First-principles data

KPt2Be2 (space group I4/mmm)
functional: DFT (r2SCAN)
mean atomic volume: 19.7 Å3/atom

Cs2AgIn3Te6 (space group C2/c)
functional: r2SCANh
mean atomic volume: 40.8 Å3/atom

Nb3S4 (space group P63/m)
functional: DFT (r2SCAN)
mean atomic volume: 19.5 Å3/atom

LaPtSb3 (space group Pbcm)
functional: DFT (r2SCAN)
mean atomic volume: 26.5 Å3/atom

Li3Sr2NbP4 (space group P-3m1)
functional: hybrid DFT (HSE06)
mean atomic volume: 22.1 Å3/atom

Sr4Bi3PaO12 (space group P-1)
functional: hybrid DFT (HSE06)
mean atomic volume: 15.7 Å3/atom

LaAu2Hg3 (space group P6/mmm)
functional: DFT (r2SCAN)
mean atomic volume: 23.4 Å3/atom

LaAg8In3 (space group I41/amd)
functional: DFT (r2SCAN)
mean atomic volume: 20.7 Å3/atom

MgCuSn (space group F-43m)
functional: DFT (PBEsol)
mean atomic volume: 19.4 Å3/atom
experiment: volume 20.09 Å³/atom (diffraction)

Cs2In3 (space group I4/mmm)
functional: DFT (r2SCAN)
mean atomic volume: 40.7 Å3/atom
experiment: Cs2In3 (I-4m2): volume 39.42 Å³/atom (diffraction)

MgSi2P2Cl2 (space group R3m)
functional: r2SCAN+rVV10
mean atomic volume: 21.4 Å3/atom

CaCuP (space group P63/mmc)
functional: DFT (r2SCAN)
mean atomic volume: 18.3 Å3/atom

Cs2PbSi (space group P-42c)
functional: hybrid DFT (HSE06)
mean atomic volume: 46.1 Å3/atom

Ag3PbGe2Si2P6 (space group Fmm2)
functional: DFT (r2SCAN)
mean atomic volume: 20.1 Å3/atom

Nb4Sn (space group Cmmm)
functional: DFT (r2SCAN)
mean atomic volume: 18.8 Å3/atom

9R-silicon (space group R-3m)
functional: DFT (r2SCAN)
mean atomic volume: 20.2 Å3/atom
experiment: Si (Fd-3m): volume 20.02 Å³/atom (diffraction)

RhBi3 (space group Pnma)
functional: r2SCAN+rVV10
mean atomic volume: 26.9 Å3/atom

In3AsS2 (space group Immm)
functional: DFT (r2SCAN)
mean atomic volume: 22.4 Å3/atom

Re2C (space group R3m)
functional: vdW-DF-cx
mean atomic volume: 11.5 Å3/atom

Tl3Er7In6O24 (space group R-3)
functional: DFT (r2SCAN)
mean atomic volume: 14.0 Å3/atom

Pb4Hf3TiO12 (space group Pc)
functional: DFT (r2SCAN)
mean atomic volume: 13.9 Å3/atom

TlMnBr3 (space group Pnma)
functional: HSEsol
mean atomic volume: 28.3 Å3/atom

Zn4In2As3I5 (space group Pmm2)
functional: DFT (r2SCAN)
mean atomic volume: 31.6 Å3/atom

Bi17Te2 (space group R-3m)
functional: r2SCAN+rVV10
mean atomic volume: 35.2 Å3/atom